{"formula": "L12 Zn3Mn", "xc": "PBE", "remark": "not the ground state", "volume [Å³ per atom]": 13.8, "measured": "volume = 14.38 Å³/atom (diffraction)"}
{"formula": "cubic SnBaO3", "sg": "#221", "xc": "PBEsol", "volume [Å³ per atom]": 14.1, "measured": "volume = 13.87 Å³/atom (diffraction)"}
{"formula": "WN", "sg": "#186", "xc": "PBEsol", "volume [Å³ per atom]": 11.6, "measured": "WN (P-6m2): volume = 10.23 Å³/atom (diffraction)"}
{"formula": "h-BN", "case": "under an applied pressure of 6 GPa", "xc": "rev-vdW-DF2", "volume [Å³ per atom]": 8.0, "measured": "BN (P63/mmc) at ambient pressure: volume = 9.04 Å³/atom (diffraction)"}
{"formula": "WNbSr2O6", "sg": "#83", "case": "under an applied pressure of 12 GPa", "xc": "PET-OMAD-S (machine-learned potential)", "volume [Å³ per atom]": 12.0}
{"formula": "MgZnSn4O10", "sg": "Amm2", "xc": "LDA", "volume [Å³ per atom]": 13.1}
{"formula": "Ta", "sg": "#225", "xc": "LDA", "volume [Å³ per atom]": 17.8, "measured": "Ta (P-421m): volume = 18.44 Å³/atom (295 K, diffraction)"}
{"formula": "ZnSnSe2", "sg": "Pm", "xc": "PBEsol", "volume [Å³ per atom]": 25.7}
{"formula": "PdAuSn6Bi2", "sg": "P2", "xc": "PET-MAD-S 1.6 (machine-learned potential)", "volume [Å³ per atom]": 26.1}
{"formula": "Mo3TiN2", "sg": "#44", "case": "-1% (001) biaxial strain", "xc": "PET-MAD-S 1.6 (machine-learned potential)", "volume [Å³ per atom]": 11.8}
{"formula": "HfZrSiTa", "sg": "Pm", "xc": "PBEsol", "volume [Å³ per atom]": 18.7}
{"formula": "NaBiTi2O6", "sg": "Cmm2", "case": "at 4 GPa", "xc": "SevenNet-0+D3(BJ) (machine-learned potential)", "volume [Å³ per atom]": 11.8}